{"compound": "monoclinic In2Ga2AlN5", "space_group": "C2, no. 5", "method": "PET-OMat-S (machine-learned potential)", "Voigt–Reuss–Hill shear modulus [GPa]": 84.20, "isotropic Young's modulus in the Voigt–Reuss–Hill (VRH) scheme [GPa]": 212.5, "Poisson's ratio (Hill)": 0.262, "hardness (Vickers, empirical estimate) [GPa]": 12.71, "speed of sound (longitudinal, polycrystalline) [km/s]": 6.639, "transverse sound velocity v_t of the polycrystalline aggregate [km/s]": 3.771}
{"compound": "triclinic HfZr4N", "space_group": "P-1, no. 2", "system": "(110) slab, 11.1-Å-thick slab", "method": "HSE03", "E_vac − E_F [eV]": 3.6}
{"compound": "Mn2AuC", "space_group": "R-3m", "system": "(11-20) surface, 7.2 Å film", "method": "WC", "net magnetic moment μ [Bohr magnetons per atom]": 1.3}
{"compound": "Ca2Cu4PtGe3", "space_group": "P-4m2", "system": "neutral Pt-on-Ge antisite (4-fold site), 30-atom cell", "method": "MS1", "average DOS within approximately ±0.4 eV of the Fermi level [states/eV per atom]": 0.399}
{"compound": "24R-SiC", "space_group": "R3m, no. 160", "method": "r2SCAN+D4", "calculated widest band gap in the vicinity of the Fermi level [eV]": 2.092, "calculated energy of the lowest unoccupied state relative to the highest occupied state [eV]": 2.092, "experiment": "band gap = 2.73 eV (24-layer polytype, the lowest indirect exciton gap, at an unstated temperature)"}
{"compound": "In2GaAs2Sb", "space_group": "P-3m1", "system": "(10-10) surface, 13.6 Å film", "method": "HSE06", "calculated E_gap [eV]": 0.0}
{"compound": "trigonal InGaPSb", "space_group": "P3m1, no. 156", "system": "(11-20) slab, 8.4-Å-thick slab", "method": "PBEsol", "E_vac − E_CBM [eV]": 3.9}
{"compound": "trigonal TiAl", "space_group": "P3m1, no. 156", "system": "neutral Al antisite on the Ti site (Al_Ti) (site 5 of 5), simulation box of 40 atoms", "method": "HSE06", "average DOS within approximately ±0.4 eV of the Fermi level [states/eV per atom]": 0.617}